Calculated properties

Within HSE06, Se substituting for Br in Fr4ClBr3 in Pm-3m (1 in 12) is found to have a cell length a of 7.438 Å, a mean dopant-site bond length (CN = 6) of 3.740 Å and a change in cell volume per atom of 0.261 %.

A Sn_Ga center in rhombohedral AsBGaP in R3m (-1.2% biaxial strain in the (0001) plane (indexed on the ordered cell), 1 in 7) was studied in GGA-PBEsol, where its cell length a equals 3.560 Å, its length of lattice vector c equals 18.25 Å, its mean dopant-site bond length (CN = 4) equals 2.466 Å and its change in cell volume per atom equals 1.518 %.

Ca3V2O8 in C2/m was studied in r²SCAN, where its cell length a equals 9.828 Å, its lattice constant b equals 5.497 Å and its length of lattice vector c equals 6.834 Å.

trigonal Au₃InSc₂ in P3̄m1 was studied in r²SCAN, where its cell length a equals 4.761 Å and its length of lattice vector c equals 11.82 Å.

Within GGA-PBEsol, a S_O center (site 3 of 4) in monoclinic Ge₂O₁₂Y₅ in C2/m (1-in-24 replacement) is found to have a cell length a of 12.30 Å, a lattice constant b of 5.722 Å, a length of lattice vector c of 7.231 Å and a change in cell volume per atom of 2.252 %.

An Al_Co center in tetragonal CoNbSi₂Zr in I4̄m2 (1-in-5 replacement) was studied in r²SCAN, where its cell length a equals 3.794 Å, its length of lattice vector c equals 11.15 Å, its mean dopant-site bond length (CN = 8) equals 2.615 Å and its change in cell volume per atom equals 0.870 %.

Within r²SCAN, a Sn_Sc center (4-fold site) in monoclinic Al₃N₂O₆Sc₃ in C2/m (1-in-6 replacement) is found to have a cell length a of 10.22 Å, a lattice constant b of 5.942 Å, a length of lattice vector c of 6.012 Å, a mean dopant-site bond length (CN = 4) of 2.091 Å and a change in cell volume per atom of 1.171 %.

A Cd_Pd center (next to 2 Mg, 4 Mn and 6 Pd) in monoclinic MgMn₂Pd₅ in C2/m (1-in-20 replacement) was studied in r²SCAN, where its cell length a equals 5.723 Å, its lattice constant b equals 5.723 Å, its length of lattice vector c equals 7.953 Å, its mean dopant-site bond length (CN = 12) equals 2.829 Å and its change in cell volume per atom equals 1.048 %.

Within r²SCAN, monoclinic Ni₈PdPt₆ in C2/m is found to have a cell length a of 8.267 Å, a lattice constant b of 11.23 Å and a length of lattice vector c of 5.887 Å.

Within rVV10, triclinic AgCl₆Na in P1̄ is found to have a cell length a of 4.083 Å, a lattice constant b of 6.804 Å and a length of lattice vector c of 8.148 Å.

monoclinic Ca₈Mg₂Rh in C2/m was studied in r²SCAN, where its cell length a equals 19.03 Å, its lattice constant b equals 5.781 Å, its length of lattice vector c equals 7.241 Å, its ρ_calc equals 2.105 g/cc, its mean nearest-neighbor separation equals 3.111 Å and its β (conventional cell) equals 110.7 deg.

A Pt_Pd center (site 2 of 4) in tetragonal BiFe₂Pd₉ in P4/mmm (1-in-18 replacement) was studied in GGA-PBEsol, where its cell length a equals 3.919 Å, its length of lattice vector c equals 11.70 Å, its mean dopant-site bond length (CN = 12) equals 2.722 Å and its change in cell volume per atom equals 0.094 %.

Within r²SCAN, monoclinic MoV₆ in C2/m is found to have a cell length a of 8.988 Å, a lattice constant b of 4.235 Å, a length of lattice vector c of 5.024 Å, a ρ_calc of 7.019 g/cc, a mean nearest-neighbor separation of 2.557 Å and a β (conventional cell) of 96.49 deg.

Within r²SCAN, tetragonal BaBi₂Mg₂ in I4/mmm is found to have a cell length a of 4.651 Å and a length of lattice vector c of 15.08 Å.

Ag substituting for Zn (site 2 of 2) in MgZn3Te4 in Amm2 (1 in 12) was studied in r²SCAN, where its cell length a equals 4.390 Å, its lattice constant b equals 8.706 Å, its length of lattice vector c equals 12.56 Å, its mean dopant-site bond length (CN = 4) equals 2.780 Å and its change in cell volume per atom equals 0.474 %.

rhombohedral Co₃NiPt₃ in R3m was studied in GGA-PBEsol, where its cell length a equals 2.645 Å and its length of lattice vector c equals 44.23 Å.

A Br_O center in β-O₂Pb in P4₂/mnm (1-in-16 replacement) was studied in r²SCAN, where its cell length a equals 5.096 Å, its length of lattice vector c equals 3.478 Å, its mean dopant-site bond length (CN = 3) equals 2.686 Å and its change in cell volume per atom equals 6.590 %.

Br substituting for I in AuI in Fddd (1 in 16) was studied in r2SCAN+rVV10, where its cell length a equals 8.946 Å, its lattice constant b equals 9.538 Å, its length of lattice vector c equals 12.66 Å, its mean dopant-site bond length (CN = 2) equals 2.439 Å and its change in cell volume per atom equals -1.183 %.

Within r²SCAN, a Ti_Ta center (3-fold site) in AlC₂Ta₃ MAX phase (1-in-24 replacement) is found to have a cell length a of 3.089 Å, a length of lattice vector c of 19.15 Å, a mean dopant-site bond length (CN = 3) of 2.139 Å and a change in cell volume per atom of -0.169 %.

Within r2SCAN+D3(BJ), a P_Se center (site 3 of 3) in monoclinic Sb₄Se₃ in C2/m (1-in-18 replacement) is found to have a cell length a of 7.100 Å, a lattice constant b of 4.099 Å, a length of lattice vector c of 27.02 Å, a mean dopant-site bond length (CN = 3) of 2.652 Å and a change in cell volume per atom of -1.074 %.

monoclinic Al₄Fe₃ in C2/m was studied in GGA-PBEsol, where its cell length a equals 9.997 Å, its lattice constant b equals 7.430 Å, its length of lattice vector c equals 7.667 Å and its β (conventional cell) equals 106.3 deg.

Within r²SCAN, a Pt_Au center in orthorhombic Au₂Ca₅Sn in Fmmm (1-in-8 replacement) is found to have a cell length a of 11.21 Å, a lattice constant b of 11.24 Å, a length of lattice vector c of 14.70 Å, a mean dopant-site bond length (CN = 9) of 3.040 Å and a change in cell volume per atom of -0.653 %.

As substituting for Sb in Ga2SbS4 in I4/m (1 in 4) was studied in r²SCAN, where its cell length a equals 7.342 Å, its length of lattice vector c equals 6.095 Å, its mean dopant-site bond length (CN = 4) equals 2.610 Å and its change in cell volume per atom equals -1.354 %.

Ta2Cr2O11 in R-3m was studied in r2SCAN+rVV10, where its cell length a equals 5.527 Å and its length of lattice vector c equals 23.80 Å.

Within r²SCAN, tetragonal CoIr₂Ni in I4/mmm is found to have a cell length a of 3.781 Å and a length of lattice vector c of 7.141 Å.

Pt3In in C2/m was studied in r²SCAN, where its cell length a equals 5.783 Å, its lattice constant b equals 5.783 Å and its length of lattice vector c equals 8.297 Å.

Within r2SCAN+rVV10, Fe substituting for Mo (site 1 of 3) in WMo3SSe7 in Pm (1 in 12) is found to have a cell length a of 5.682 Å, a lattice constant b of 3.297 Å, a length of lattice vector c of 13.01 Å, a mean dopant-site bond length (CN = 6) of 2.418 Å and a change in cell volume per atom of -0.227 %.

Within r²SCAN, a Ge_Al center (3-fold site) in rhombohedral Al₂Ga₂N₃P in R3m (1-in-8 replacement) is found to have a cell length a of 3.307 Å, a length of lattice vector c of 32.98 Å, a mean dopant-site bond length (CN = 3) of 2.079 Å and a change in cell volume per atom of 1.386 %.

CsKCa2Sb2 in P4mm was studied in HSE06, where its cell length a equals 5.404 Å, its length of lattice vector c equals 8.588 Å, its ρ_calc equals 3.282 g/cc, its mean nearest-neighbor separation equals 3.378 Å and its average Cs nearest-neighbor distance equals 3.776 Å.

rhombohedral In₇Te₁₀ in R32 was studied in r²SCAN, where its cell length a equals 15.27 Å and its length of lattice vector c equals 19.21 Å. Experimentally, it has a = 14.873, c = 18.91 Å (diffraction).

A Ga_Zn center (site 2 of 4) in trigonal CdHg₃S₈Zn₄ in P3m1 (1-in-12 replacement) was studied in r²SCAN, where its cell length a equals 3.988 Å, its length of lattice vector c equals 26.50 Å, its mean dopant-site bond length (CN = 4) equals 2.373 Å and its change in cell volume per atom equals 1.128 %.

Within HSE06, petedunnite (CaO₆Si₂Zn) is found to have a cell length a of 9.854 Å, a lattice constant b of 9.003 Å and a length of lattice vector c of 5.275 Å. Measurements on it find a = 9.803, c = 5.243 Å (powder X-ray diffraction, on the paper's own axes).